Simulation summary

Calculations on the lithium manganese vanadium oxide Li₂MnV₃O₈ (#160) (at 2 GPa) with DFT-PBE (remark: doubtful: the gap is so narrow that the bands may be inverted) yield a CBM effective mass of 1.72 m₀. With DFT-PBEsol, we obtain for HfSrCO (#160) (-0.8% biaxial strain in the (0001) plane) a calculated band gap of 0.65 eV. Calculations on the barium iron nitride Ba₃FeN₃ (#176) (-1.5% biaxial strain in the (0001) plane) with MACE-MPA-0 (machine-learned potential) yield a strain energy of 2.675 meV atom⁻¹ and an average of the two in-plane principal stresses (tension taken as positive) of -1.290 GPa. With PBEsol+D3, we obtain for ordered Mg₀.₂₅Cd₀.₂₅Zn₀.₅O (#46) a hole effective mass m_h* harmonically averaged over directions of 0.594 m₀ and an E − E(Pm ordering) of -1.232 meV atom⁻¹. With MACE-MPA-0 (machine-learned potential), we obtain for Cd4HgSe5 (I-4) a shear modulus (VRH average) of 12.71 GPa, a modulus of elasticity (Hill average) of 34.35 GPa, a C11 of 52.11 GPa, a C12 of 29.53 GPa, a C13 of 33.98 GPa and a C33 of 47.79 GPa. Calculations on the platinum molybdenum telluride PtMoTe₄ (#10) with rev-vdW-DF2 yield a mean atomic volume of 25.8 Å³ per atom. Calculations on NbSiC₂ (#186) with rSCAN (remark: doubtful: it includes the strain energy of another functional's geometry) yield a ΔE_f of -0.06 eV atom⁻¹. Calculations on the lead titanium tin oxide Pb₂TiSnO₆ (#123) with DFT-PBE yield a ΔE_f of -1.82 eV atom⁻¹. With DFT-PBEsol, we obtain for PbZrO3 (Amm2) (at 1.5 GPa) a lowest ω_opt(Γ) (< 0 if imaginary) of -70.67 cm^-1. With vdW-DF-cx, we obtain for silver aluminium oxide (AgAlO₂) (#123) (on the lattice of AuAlO2) a N(E) within ~0.2 eV of E_F of 0.154 states/eV per atom and an average electron speed at the Fermi level of 2.552 10⁵ m/s. Calculations on caesium chloride (CsCl) (#221) (-4.5% biaxial strain in the (110) plane) with AM05 yield a mean atomic volume of 33.2 Å³ per atom. Experiment gives unstrained CsCl (Pm-3m) a volume of 34.84 Å³/atom (diffraction). Calculations on TiNbCo4 (R-3m) with PET-OMat-S (machine-learned potential) yield a K_0 of 194 GPa.